Calculated properties

Calculations on the (110) surface of rutile (titanium dioxide) (d_slab = 12.9 Å) with r2SCAN yield an EA of 5.30 eV. Experiment gives TiO2 (rutile, P42/mnm) an electron affinity of 4 eV (single crystal, vacuum-reduced n-type, derived using Au work function 4.9 eV, Au Schottky barrier height).
With PBE+D3(BJ), we obtain for a two-dimensional crystal of NbMoS4 (Cm) (1 layer thick) an EA of 5.82 eV.
Calculations on the (110) surface of KH (potassium hydride) (Fm-3m) (d_slab = 7.9 Å) with LAK yield an EA of 0.66 eV.
With r2SCAN, we obtain for the (100) surface of low cristobalite (silica) (d_slab = 7.5 Å) an EA of 1.76 eV. Measurements on SiO2 (amorphous) find an electron affinity of 0.9 eV (298 K).
With HSE06@PBE, we obtain for the (100) surface of InGaAl2N4 (I-4) (d_slab = 6.9 Å) an EA of 4.38 eV.
With PBEsol, we obtain for the (11-20) surface of Ca3S2Se (P-6m2) (d_slab = 10.0 Å) an EA of 2.47 eV.
Calculations on the (11-20) surface of Pb5S3Se2 (R-3m) (8.5 Å film) with PBEsol yield an EA of 3.50 eV.
With PBE, we obtain for the (100) surface of Sr2ZrTiO6 (I4/m) (d_slab = 5.7 Å) an EA of 1.84 eV.
With LDA, we obtain for a two-dimensional crystal of Sb2Te3 (antimony(III) telluride) (Pnma) (2L) an EA of 4.37 eV.
With PBE, we obtain for the (11-20) surface of ordered CdSe0.25Te0.75 (R3m) (d_slab = 9.2 Å) an EA of 4.09 eV.
With PBEsol, we obtain for the (11-20) surface of wurtzite AlN (P63mc) (9.3 Å film) an EA of 2.92 eV. Experimentally, AlN (wurtzite, P63mc) has an electron affinity of 1.9 eV (298 K).
With PBE+D3(BJ), we obtain for a two-dimensional crystal of beta-gallium selenide (P63/mmc) (4L) an EA of 4.06 eV. Experimentally, GaSe (phase not stated) has an electron affinity of 3.35 eV.
Calculations on the (100) surface of SrBiO2I (Cmcm) (d_slab = 11.7 Å) with HSEsol yield an EA of 4.25 eV.
Calculations on the (110) surface of NbNO (I41md) (d_slab = 7.0 Å) with LAK yield an EA of 4.35 eV.
With PBE, we obtain for the (11-20) surface of Ga5N2P2As (R3m) (d_slab = 3.6 Å) an EA of 3.44 eV.
Calculations on a two-dimensional crystal of Ge2PBr (Pmn21) (1 layer thick) with rev-vdW-DF2 yield an EA of 4.46 eV.
With LDA, we obtain for the (100) surface of monoclinic gallium(III) oxide (d_slab = 17.9 Å) an EA of 5.17 eV. As measured, the (100) surface of Ga2O3 (C2/m) has an electron affinity of 4 eV (single crystal, (100) face, photoemission spectroscopy).
With revTPSS, we obtain for the (0001) surface of akimotoite (magnesium metasilicate) (R-3) (d_slab = 18.3 Å) an EA of 0.76 eV.
Calculations on the (001) surface of alpha-lead(II) fluoride (Pnma) (d_slab = 15.3 Å) with PBEsol yield an EA of 2.05 eV.
With PBE, we obtain for the (100) surface of HgSO4 (mercuric sulfate) (Pmn21) (d_slab = 9.8 Å) an EA of 6.06 eV.
With PBE, we obtain for the (11-20) surface of MgInAlO4 (R3m) (d_slab = 5.0 Å) an EA of 3.96 eV.
Calculations on neutral antisite Mo on the W sublattice (MoW) in a sheet of ordered W0.5Mo0.5Te2 (with +0.8% equibiaxial in-plane strain applied to a 36-atom cell) with PBE yield an EA of 3.80 eV.
With HSE06, we obtain for the (001) surface of CaC2 (calcium carbide) (I4/mmm) (d_slab = 6.3 Å) an EA of 3.25 eV.
With vdW-DF-cx, we obtain for the (001) surface of rutile hafnia (P42/mnm) (d_slab = 19.4 Å) an EA of 2.35 eV. Measurements on HfO2 (phase not stated) find an electron affinity of 2.5 eV.
With r2SCAN, we obtain for the (100) surface of BaH2 (barium hydride) (Pnma) (d_slab = 6.6 Å) an EA of 1.83 eV.
Calculations on the (100) surface of alpha-PbO2 (Pbcn) (5.1 Å film) with r2SCAN yield an EA of 6.78 eV.
With HSE06@PBE, we obtain for the (11-20) surface of Sr2Cl2BrI (R3m) (d_slab = 4.8 Å) an EA of 1.99 eV.
With PBE, we obtain for the (11-20) surface of In2GaAlN4 (P3m1) (d_slab = 8.4 Å) an EA of 4.60 eV.
Calculations on the (100) surface of KLaPdO3 (C2/m) (13.0 Å film) with PBE yield an EA of 2.55 eV.
With HSE06@PBE, we obtain for a two-dimensional crystal of alpha-molybdenum trichloride (C2/m) (1 layer thick) an EA of 4.26 eV.
With PBE0@PBE, we obtain for the (001) surface of LaNbO4 (lanthanum niobate) (I41/a) (d_slab = 5.7 Å) an EA of 1.36 eV.
Calculations on a two-dimensional crystal of alpha-germanium selenide (1 layer thick) with LDA yield an EA of 3.69 eV. When GeSe (Pnma) is measured, the electron affinity is 4.27 eV (ionisation energy less the band gap).